Al₂MgSiO₆ [R3̄, no. 148]
functional: PBEsol
hole effective mass (harmonic mean over directions): 1.927 m0
modulus of rigidity (Hill average): 136.3 GPa
aggregate Young's modulus Y (VRH): 332.8 GPa
elastic modulus C11: 420.4 GPa
elastic modulus C12: 115.0 GPa

AlGa₂P₂As [I4/mmm, no. 139], lattice fixed to that of In₂AlP₂As
functional: N12-SX
theoretical Eg: 0.00 eV

cubic cadmium(II) selenide [F4̄3m, no. 216], ε_biax = +2.4% in the (110) plane
functional: AM05
hole effective mass (harmonic mean over directions): 0.133 m0
energy difference ΔE with respect to the unstrained lattice: 7.863 meV per atom
mean biaxial stress (tension positive): 1.861 GPa
observed: unstrained CdSe (P63mc): hole mass = 0.6 m_e

NbMoPt6 [P4/mmm]
functional: MN15-L
average DOS within approximately ±0.2 eV of the Fermi level: 0.644 states/eV per atom
spin polarization P close to the Fermi level: 80.42 %
maximum local spin moment: 2.323 μB

Al₂CaAs₂ [R3̄m, no. 166]
functional: r2SCAN-L
hole effective mass (harmonic mean over directions): 0.204 m0

Mg2PtO4 [Cmmm]
functional: r²SCAN
hole effective mass (harmonic mean over directions): 1.630 m0
modulus of rigidity (Hill average): 74.00 GPa
aggregate Young's modulus Y (VRH): 184.9 GPa
Poisson's ratio νH in the Hill approximation: 0.249
longitudinal acoustic velocity (polycrystalline average): 5.785 km/s

Cu₂USi₂ [P4/nmm, no. 129], ε_biax = +2% in the (100) plane
functional: r²SCAN
average DOS within approximately ±0.2 eV of the Fermi level: 0.689 states/eV per atom
spin polarization P close to the Fermi level: 54.67 %
maximum local spin moment: 2.349 μB
observed: unstrained Cu2USi2 (I4/mmm): ordered moment = 2 μB (for U, neutron powder diffraction)

MnAl (manganese aluminum) [Pm3̄m, no. 221], +0.75% strain applied along the [111] axis
functional: PBEsol+SOC
net magnetization: 0.93 μ_B/atom

ordered W₀.₅Mo₀.₅O₃ [P3m1, no. 156], ordering with P3m1 symmetry, 33% of pairs unlike
functional: PBEsol
energy relative to the ordered R3m structure: -0.625 meV per atom

Fe4PtNi [Cmmm], +1.6% biaxial strain in the (001) plane
functional: WC
theoretical Eg: 0.00 eV

Sr6SSe3Te2 [C2/m], on the lattice of Ba6SSe3Te2
functional: PBE0
theoretical smallest valence-to-conduction band gap at the same k-point: 3.529 eV

Al₂MoTi₃ [Cmmm, no. 65], ε_biax = -1.5% in the (100) plane
functional: EAM (force field)
energy difference ΔE with respect to the unstrained lattice: 4.473 meV per atom
mean biaxial stress (tension positive): -2.798 GPa

Pt₅Mn₃ [P4/mmm, no. 123]
functional: PET-OMat-S (machine-learned potential)
remark: not the ground state
cell volume per atom: 15.0 Å³/atom

Cr3Pd4 [I4/mmm]
functional: PET-OMat-S (machine-learned potential)
lowest Γ-point phonon frequency excluding acoustic modes (imaginary reported as negative): -103.5 cm-1

Al2Ge2O7 [P43212]
functional: r²SCAN
remark: doubtful
hole effective mass (harmonic mean over directions): 1.847 m0

GeTiO₃ [P4mm, no. 99], under 8 GPa pressure
functional: OFR2
hole effective mass (harmonic mean over directions): 0.546 m0

W₅Ti₄Ta [P4/mmm, no. 123]
functional: PBEsol
lowest Γ-point phonon frequency excluding acoustic modes (imaginary reported as negative): 35.70 cm-1

Ba₅Sb₂OSe [P4/mmm, no. 123]
functional: PBEsol
modulus of rigidity (Hill average): 21.42 GPa
aggregate Young's modulus Y (VRH): 54.06 GPa
elastic modulus C11: 73.19 GPa
elastic modulus C12: 20.20 GPa
elastic modulus C13: 20.67 GPa

CS₂ (carbon bisulfide) [Pa3̄, no. 205], ε_biax = -0.8% in the (001) plane
functional: HSE06+D3
cell volume per atom: 30.5 Å³/atom

MoSnS₄ [Cm, no. 8]
functional: optB86b-vdW
cell volume per atom: 20.1 Å³/atom

AlFeSc₂C [P4/mmm, no. 123], under 12 GPa pressure
functional: r2SCAN+rVV10
theoretical Eg: 0.00 eV

Zr2MnHg [P4/mmm], at 7.5 GPa
functional: HSE06
average DOS within approximately ±0.2 eV of the Fermi level: 0.583 states/eV per atom
average vF: 3.721 10⁵ m/s

La2Pt2SiGe3 [Amm2], -1.5% uniaxial strain along [001]
functional: PET-OMat-S (machine-learned potential)
energy difference ΔE with respect to the unstrained lattice: 1.354 meV per atom
axial stress under uniaxial loading (tensile positive): -1.367 GPa

Cr2Ni2AgAu3 [Fmmm]
functional: HSE06
remark: doubtful
bulk modulus K: 113 GPa